compound & symmetry & system & theory & result & experimental value \\
\hline
beryllium osmium silicide BeOsSi & I4mm & - & r²SCAN & a-axis length 2.990 Å; c-axis lattice parameter 7.596 Å; mass per unit volume 11.11 g/cm3; avg. NN distance r$_{NN}$ 2.455 Å & - \\
Na4AuIBrCl & P2/m & -1.6% uniaxial strain along [001] & r²SCAN & a-axis length 7.320 Å; lattice parameter b 4.247 Å; c-axis lattice parameter 7.336 Å; mass per unit volume 4.096 g/cm3; avg. NN distance r$_{NN}$ 2.926 Å; d$_{min}$(Au–first shell) 3.019 Å & - \\
PdNiAgIn$_{2}$ intermetallic & P3m1 & under an applied pressure of 4 GPa & r²SCAN & a-axis length 4.320 Å; c-axis lattice parameter 5.408 Å; mass per unit volume 9.547 g/cm3; avg. NN distance r$_{NN}$ 2.623 Å; d$_{min}$(Ag–first shell) 2.701 Å; maximum first-shell Ag–neighbour separation r$_{max}$ 2.962 Å & - \\
gallium aluminum nitride GaAl$_{2}$N$_{3}$ & Imm2 & under an applied pressure of 5 GPa & r²SCAN & a-axis length 3.097 Å; lattice parameter b 9.289 Å; c-axis lattice parameter 4.374 Å; mass per unit volume 4.373 g/cm3; avg. NN distance r$_{NN}$ 1.883 Å; d$_{min}$(N–first shell) 1.871 Å & - \\
magnesium gallium oxide MgGa$_{2}$O$_{4}$ & Cmcm & - & r²SCAN & a-axis length 2.874 Å; lattice parameter b 9.520 Å; c-axis lattice parameter 9.589 Å; mass per unit volume 5.766 g/cm3; avg. NN distance r$_{NN}$ 1.969 Å & MgGa2O4 (spinel, Fd-3m): density 5.298 g/cm³ (X-ray density) \\
MgTaPt2 & P4/mmm & - & r²SCAN & a-axis length 2.873 Å; c-axis lattice parameter 7.665 Å; mass per unit volume 15.62 g/cm3; avg. NN distance r$_{NN}$ 2.786 Å & - \\
Ba$_{2}$Ni$_{2}$In intermetallic & R$\bar{3}$m & under an applied pressure of 1 GPa & PBEsol & a-axis length 4.391 Å; c-axis lattice parameter 27.43 Å; mass per unit volume 5.511 g/cm3; avg. NN distance r$_{NN}$ 2.694 Å; d$_{min}$(Ni–first shell) 2.567 Å; maximum first-shell Ni–neighbour separation r$_{max}$ 2.885 Å & - \\
Al1 As1 In1 P1 & R3m & - & r²SCAN & a-axis length 4.096 Å; c-axis lattice parameter 20.02 Å; mass per unit volume 4.243 g/cm3; avg. NN distance r$_{NN}$ 2.433 Å; d$_{min}$(P–first shell) 2.356 Å; maximum first-shell P–neighbour separation r$_{max}$ 2.532 Å & - \\
W$_{2}$IrNi intermetallic & Pmm2 & ε_[100] = +3%, uniaxial & r²SCAN & a-axis length 2.809 Å; lattice parameter b 4.321 Å; c-axis lattice parameter 4.711 Å; mass per unit volume 17.96 g/cm3; avg. NN distance r$_{NN}$ 2.672 Å; d$_{min}$(W–first shell) 2.662 Å & - \\
cadmium mercury zinc selenide CdHg$_{2}$Zn$_{2}$Se$_{5}$ & I$\bar{4}$m2 & (001) in-plane biaxial strain of -2% & r²SCAN & a-axis length 4.110 Å; c-axis lattice parameter 30.94 Å; mass per unit volume 6.604 g/cm3; avg. NN distance r$_{NN}$ 2.552 Å; d$_{min}$(Hg–first shell) 2.654 Å; maximum first-shell Hg–neighbour separation r$_{max}$ 2.657 Å & - \\
hafnium titanium selenide Hf$_{2}$TiSe$_{6}$ & R$\bar{3}$ & (0001) in-plane biaxial strain of +1.5% & r2SCAN+D3(BJ) & a-axis length 6.483 Å; c-axis lattice parameter 18.30 Å; mass per unit volume 6.570 g/cm3; avg. NN distance r$_{NN}$ 2.607 Å; d$_{min}$(Ti–first shell) 2.590 Å; maximum first-shell Ti–neighbour separation r$_{max}$ 2.590 Å & - \\
RuNiCu intermetallic & I4mm & - & r²SCAN & a-axis length 2.565 Å; c-axis lattice parameter 10.89 Å; mass per unit volume 10.36 g/cm3; avg. NN distance r$_{NN}$ 2.516 Å & - \\
InNiBi intermetallic & F$\bar{4}$3m & - & r²SCAN & a-axis length 6.385 Å; mass per unit volume 9.758 g/cm3; avg. NN distance r$_{NN}$ 2.765 Å; Bi–neighbour distance averaged over the 4 closest atoms 2.765 Å & - \\
W3MoS3Se5 & P3m1 & - & r2SCAN+D3(BJ) & a-axis length 3.247 Å; c-axis lattice parameter 25.64 Å; mass per unit volume 8.076 g/cm3; avg. NN distance r$_{NN}$ 2.467 Å; d$_{min}$(Se–first shell) 2.513 Å; maximum first-shell Se–neighbour separation r$_{max}$ 2.525 Å & - \\
Mg2 Se3 Sn2 Te1 & Cm & (100) in-plane biaxial strain of -2% & r²SCAN & a-axis length 13.93 Å; lattice parameter b 4.054 Å; c-axis lattice parameter 7.242 Å; mass per unit volume 5.361 g/cm3; avg. NN distance r$_{NN}$ 2.814 Å; d$_{min}$(Sn–first shell) 2.908 Å & - \\
Al2 Ga1 N1 P2 & Imm2 & under an applied pressure of 1.5 GPa & r²SCAN & a-axis length 3.621 Å; lattice parameter b 10.89 Å; c-axis lattice parameter 5.033 Å; mass per unit volume 3.341 g/cm3; avg. NN distance r$_{NN}$ 2.062 Å; d$_{min}$(Al–first shell) 1.877 Å & - \\
As1 O4 Sc1 & I4$_{1}$/a & - & HSE06 & a-axis length 4.797 Å; c-axis lattice parameter 10.73 Å; mass per unit volume 4.947 g/cm3; avg. NN distance r$_{NN}$ 1.775 Å & - \\
GeSi2 & P-3m1 & -1.5% biaxial strain in the (0001) plane & r²SCAN & a-axis length 3.838 Å; c-axis lattice parameter 9.588 Å; mass per unit volume 3.498 g/cm3; avg. NN distance r$_{NN}$ 2.352 Å; d$_{min}$(Ge–first shell) 2.367 Å; maximum first-shell Ge–neighbour separation r$_{max}$ 2.401 Å & - \\
Al2 As2 Ga2 P1 Sb1 & P2 & - & r²SCAN & a-axis length 5.741 Å; lattice parameter b 5.741 Å; c-axis lattice parameter 5.747 Å; mass per unit volume 4.348 g/cm3; avg. NN distance r$_{NN}$ 2.449 Å; cell angle beta (conventional cell) 90.03 deg & - \\
Rh2O3(II)-type In$_{2}$O$_{3}$ & - & ε_[010] = -0.75%, uniaxial & r²SCAN & a-axis length 7.999 Å; lattice parameter b 5.475 Å; c-axis lattice parameter 5.621 Å; mass per unit volume 7.492 g/cm3; avg. NN distance r$_{NN}$ 2.138 Å; d$_{min}$(O–first shell) 2.134 Å & In2O3 (Pbcn): a = 7.929, b = 5.482, c = 5.59 Å (powder, on the paper's own axes); unstrained In2O3 (phase not stated): density 7.179 g/cm³ (cubic) \\
potassium lithium arsenide KLi$_{2}$As & Pmmn & - & HSE06 & a-axis length 4.436 Å; lattice parameter b 6.681 Å; c-axis lattice parameter 6.285 Å; mass per unit volume 2.281 g/cm3; avg. NN distance r$_{NN}$ 2.791 Å; As–neighbour distance averaged over the 6 closest atoms 2.601 Å & a = 4.458, b = 6.715, c = 6.27 Å (on the paper's own axes) \\
Hf2MnIr & I4/mmm & - & r²SCAN & a-axis length 4.534 Å; c-axis lattice parameter 6.411 Å; mass per unit volume 15.22 g/cm3; avg. NN distance r$_{NN}$ 2.776 Å; Ir–neighbour distance averaged over the 8 closest atoms 2.776 Å & - \\
orthorhombic AgAlO$_{2}$ & - & (001) in-plane biaxial strain of -3.6% & r²SCAN & a-axis length 5.199 Å; lattice parameter b 6.719 Å; c-axis lattice parameter 5.602 Å; mass per unit volume 5.663 g/cm3; avg. NN distance r$_{NN}$ 1.891 Å; d$_{min}$(O–first shell) 1.748 Å & AgAlO2 (Pna21): a = 5.431, b = 6.98, c = 5.375 Å (diffraction, on the paper's own axes) \\
Al1 Ga1 N1 P1 & P3m1 & ε_[11$\bar{2}$0] = -0.75%, uniaxial & r²SCAN & a-axis length 3.502 Å; c-axis lattice parameter 11.47 Å; mass per unit volume 3.883 g/cm3; avg. NN distance r$_{NN}$ 2.042 Å; d$_{min}$(Ga–first shell) 2.087 Å; maximum first-shell Ga–neighbour separation r$_{max}$ 2.355 Å & - \\
molybdenum phosphide MoP$_{2}$ & Cmc2$_{1}$ & ε_[100] = -1%, uniaxial & r²SCAN & a-axis length 3.131 Å; lattice parameter b 11.22 Å; c-axis lattice parameter 5.013 Å; mass per unit volume 5.957 g/cm3; avg. NN distance r$_{NN}$ 2.266 Å; d$_{min}$(Mo–first shell) 2.476 Å & MoP2 (Cmc21): a = 3.13, b = 11.12 Å (single crystal, single-crystal X-ray diffraction, on the paper's own axes) \\
Al3 As1 P1 Sb1 & Imm2 & - & r²SCAN & a-axis length 4.083 Å; lattice parameter b 4.084 Å; c-axis lattice parameter 17.32 Å; mass per unit volume 3.549 g/cm3; avg. NN distance r$_{NN}$ 2.470 Å & - \\
TiAu5 & Cmmm & at 20 GPa & r²SCAN & a-axis length 4.045 Å; lattice parameter b 12.03 Å; c-axis lattice parameter 3.859 Å; mass per unit volume 18.26 g/cm3; avg. NN distance r$_{NN}$ 2.750 Å; d$_{min}$(Ti–first shell) 2.747 Å & - \\
Al2 Ge1 S1 & I$\bar{4}$2d & (110) in-plane biaxial strain of -1% & HSE06 & a-axis length 5.560 Å; c-axis lattice parameter 11.21 Å; mass per unit volume 3.040 g/cm3; avg. NN distance r$_{NN}$ 2.407 Å; d$_{min}$(Ge–first shell) 2.412 Å; maximum first-shell Ge–neighbour separation r$_{max}$ 2.420 Å & - \\
In4 N2 P1 Sb1 & P3m1 & (0001) in-plane biaxial strain of -2% & r²SCAN & a-axis length 3.846 Å; mass per unit volume 6.159 g/cm3; avg. NN distance r$_{NN}$ 2.334 Å; d$_{min}$(In–first shell) 2.171 Å; out-of-plane strain ε$_{⊥}$ for the (0001) orientation 1.791 % & - \\
Cu2 Ni1 P4 Pt1 Sr4 & Imm2 & (001) in-plane biaxial strain of -2% & r²SCAN & a-axis length 3.954 Å; lattice parameter b 17.33 Å; c-axis lattice parameter 7.080 Å; mass per unit volume 5.855 g/cm3; avg. NN distance r$_{NN}$ 2.575 Å; d$_{min}$(P–first shell) 2.225 Å & - \\
cubic inverse perovskite Ca$_{3}$GeO & - & under an applied pressure of 8 GPa & r²SCAN & a-axis length 4.550 Å; mass per unit volume 3.682 g/cm3; avg. NN distance r$_{NN}$ 2.463 Å; d$_{min}$(O–first shell) 2.275 Å; maximum first-shell O–neighbour separation r$_{max}$ 2.275 Å; ΔV/V$_{0}$ -9.526 % & Ca3GeO (Pm-3m) at ambient pressure: a = 4.728 Å (diffraction) \\
Ba2Au2Sn & Immm & -1.5% biaxial strain in the (100) plane & r²SCAN & a-axis length 4.908 Å; lattice parameter b 6.474 Å; c-axis lattice parameter 9.457 Å; mass per unit volume 8.702 g/cm3; avg. NN distance r$_{NN}$ 3.086 Å; d$_{min}$(Ba–first shell) 3.329 Å & - \\